When triclinic Cs6Ta5ReOCl4F30 (space group P1, #1) is calculated with HSE06, the theoretical least direct gap is 2.92 eV and the theoretical band gap with spin-orbit coupling is 2.85 eV.
We ran r²SCAN+rVV10 on cubic CoScTe (space group F-43m, #216) and found that its theoretical least direct gap is 1.43 eV.
When hexagonal DyHS (space group P63/mmc, #194) is calculated with HSE06 (remark: 4f levels left out), the theoretical least direct gap is 2.83 eV.
Measurements on YOF (R-3m) find a band gap of 7.2 eV (powder). When YOF (space group P4/n) is calculated with HSE06, the theoretical least direct gap is 6.80 eV.
When tetragonal Th2Ta2ON4S2 (space group I4/mmm, #139) is calculated with HSE06, the theoretical least direct gap is 1.63 eV and the theoretical band gap with spin-orbit coupling is 1.48 eV.
When cubic Bi4Ti3O12 (bismuth titanate) (space group I-43d, #220) is calculated with r²SCAN+U, the theoretical least direct gap is 4.33 eV.
In the lab, AuBr (tetragonal) shows a density of 8.2 g/cm³ (298 K). When AuBr (space group P42/ncm) is calculated with HSEsol, the theoretical least direct gap is 2.70 eV and the density is 7.89 g/cm³.
When tetragonal Ag2MgGeTe4 (space group I-42m, #121) is calculated with HSE06, the theoretical least direct gap is 0.78 eV.
We ran r²SCAN+rVV10 on AsSF (space group P212121) and found that its theoretical least direct gap is 2.77 eV.
When CuAu-ordered In0.5Al0.5As is calculated with HSE06, the theoretical least direct gap is 1.46 eV, the density is 4.75 g/cm³ and the energy above competing phases is 14 meV/atom.
We ran r2SCAN on L21 Fe2TaGa (spin-restricted) and found that its theoretical least direct gap is 0.45 eV.
When CuGe2P3 (E1, F-43m) is measured, the optical gap is 0.9 eV (powder, 300 K, diffuse reflection). When CuGe2P3 (phase not stated) is measured, the density is 4.318 g/cm³. We ran HSE06 on orthorhombic CuGe2P3 (space group Imm2, #44) and found that its theoretical least direct gap is 0.58 eV, its density is 4.34 g/cm³ and its energy above competing phases is 8 meV/atom.
When cubic Ge3P4 (space group P-43m, #215) is calculated with HSE06, the theoretical least direct gap is 0.82 eV, the density is 3.99 g/cm³ and the energy above competing phases is 54 meV/atom.
When NbBO4 (space group I41/amd) is calculated with HSE06, the theoretical least direct gap is 4.27 eV and the theoretical band gap with spin-orbit coupling is 4.24 eV.
When tetragonal BiIn2S4 (space group P4/nnc, #126) is calculated with r2SCAN, the theoretical least direct gap is 2.47 eV.
In experiments on SiO2 (P42/mnm), the optical gap is 8.75 eV (single crystal, 290 K, optical absorption threshold). When monoclinic SiO2 (silica) (space group P21, #4) is calculated with HSE06, the theoretical least direct gap is 7.54 eV.
When orthorhombic Cd2ZnSe2S (space group Cmc21, #36) is calculated with HSEsol, the theoretical least direct gap is 1.92 eV, the theoretical band gap with spin-orbit coupling is 1.84 eV, the density is 5.37 g/cm³ and the energy above competing phases is 22 meV/atom.
When triclinic Ag2NOF7 (space group P1, #1) is calculated with HSE06, the theoretical least direct gap is 2.99 eV.
When monoclinic PbLaBi3Nb2O11Te (space group P21, #4) is calculated with HSE06, the theoretical least direct gap is 1.66 eV.
We ran HSE06+D3 on trigonal Ga6W7(PO4)6Te14 (space group P3, #143) and found that its theoretical least direct gap is 1.80 eV, its density is 6.38 g/cm³ and its energy above competing phases is 71 meV/atom.
We ran HSE06 on orthorhombic K4BaU3O12 (space group Fmm2, #42) and found that its theoretical least direct gap is 3.99 eV and its theoretical band gap with spin-orbit coupling is 3.17 eV.
We ran HSE06 on tetragonal KGaTe2 (space group I4/mcm, #140) and found that its theoretical least direct gap is 1.64 eV.
We ran HSE06 on Na2Tl12TiNb6O24 (space group C2/m) and found that its theoretical least direct gap is 3.32 eV, its theoretical band gap with spin-orbit coupling is 3.23 eV, its density is 5.93 g/cm³ and its energy above competing phases is 32 meV/atom.
When YAgMgTe3 (space group R3m) is calculated with HSE06, the theoretical least direct gap is 2.49 eV.
When AlGeP (space group P3m1) is calculated with HSE06, the theoretical least direct gap is 1.78 eV.
We ran HSE06 on PaCoGe (space group P63mc) and found that its theoretical least direct gap is 0.32 eV.
We ran HSE06 on cubic InI (indium(I) iodide) (space group Fm-3m, #225) and found that its theoretical least direct gap is 1.73 eV.
When rhombohedral YIr(BO3)2 (space group R-3, #148) is calculated with HSE06, the theoretical least direct gap is 4.02 eV.
We ran HSE06 on rhombohedral TlPbZrTaO6 (space group R3m, #160) and found that its theoretical least direct gap is 3.19 eV, its density is 9.28 g/cm³ and its energy above competing phases is 66 meV/atom.
When monoclinic ordered Hf0.5Zr0.5Cl4 (space group P2, #3) is calculated with HSE06, the theoretical least direct gap is 4.85 eV and the theoretical band gap with spin-orbit coupling is 4.82 eV.
We ran HSE06 on monazite-type calcium sulfate and found that its theoretical least direct gap is 8.32 eV.
Experimentally, Hf0.5Ti0.5O2 (orthorhombic, Pbcn) has an optical gap of 3.42 eV (film, annealed, indirect allowed transition, XPS Hf:Ti 0.38:0.62, optical absorption). We ran HSE06 on monoclinic ordered Hf0.5Ti0.5O2 (space group C2/c, #15) and found that its theoretical least direct gap is 4.91 eV and its theoretical band gap with spin-orbit coupling is 4.82 eV.